Q: What does DFT-PBEsol give for orthorhombic Mn2CoNi [Pmmm] ((001) biaxial strain, ε = -1%)?
A: The atomic volume is 10.4 Å^3/atom.

Q: What does PET-OMAD-S (machine-learned potential) give for hexagonal Ba5As3H [P6_3/mcm]?
A: The atomic volume is 31.3 Å^3/atom.

Q: What does DFT-PBEsol give for monoclinic TaNb3As2P2 [Cm]?
A: The atomic volume is 16.3 Å^3/atom.

When Ag2O (Pn-3m) is measured, the volume is 17.98 Å³/atom (diffraction).
Task: estimate the PBE+D3+SOC result for hexagonal Ag2O [P-3m1].
Answer: atomic volume 14.2 Å^3/atom

Task: estimate the PBE+D3(BJ) result for Al2AsN [P4/mmm] (-1.5% uniaxial strain along [100]).
Answer: atomic volume 13.4 Å^3/atom

Q: What does DFT-PBE give for tetragonal WVO4 [P-42_1m]?
A: The atomic volume is 10.6 Å^3/atom.

Task: estimate the PET-MAD-S 1.6+D3(BJ) (machine-learned potential) result for tetragonal Ca3BiTaO7 [I4mm] (pressure: 1 GPa).
Answer: atomic volume 15.5 Å^3/atom

Task: estimate the DFT-PBE result for tetragonal Cs2PbSnCl6 [P4/mmm].
Answer: atomic volume 36.8 Å^3/atom